First-principles data

cubic aluminum phosphide (+1.6% biaxial strain parallel to (001), zero out-of-plane strain) was studied in HSE, where its theoretical E_g^dir equals 3.657 eV. As measured, unstrained AlP (F-43m) has a smallest direct gap of 3.6 eV (298 K, at zone centre).
Within r²SCAN, ordered Hf₀.₇₅Ti₀.₂₅O₂ (No. 25) is found to have a theoretical E_g^dir of 3.268 eV.
Within mBJ, ZnSnMg₄O₆ (No. 10) (pressure: 2 GPa) is found to have a theoretical E_g^dir of 1.531 eV.
Within r²SCAN0, monoclinic KO3Cl (P21/m) (+2.25% shear strain between [100] and [010]) is found to have a theoretical E_g^dir of 8.233 eV. When unstrained KO3Cl (P21/m) is measured, the band gap is 8.0 eV (reflection and photoemission yield spectra).
SnPbBr₄ (No. 129) was studied in rVV10, where its theoretical E_g^dir equals 1.575 eV.
SnHfSiGeO₈ (No. 119) was studied in r²SCAN, where its theoretical E_g^dir equals 3.247 eV.
griceite (lithium fluoride) was studied in GW (G₀W₀@LDA), where its theoretical E_g^dir equals 13.57 eV. Measurements on it find a band gap of 14.2 eV.
cubic BaZrO3 (Pm-3m) was studied in PW91, where its theoretical E_g^dir equals 3.387 eV. Experiment gives it a smallest direct gap of 5.3 eV (cubic perovskite, Gamma-Gamma).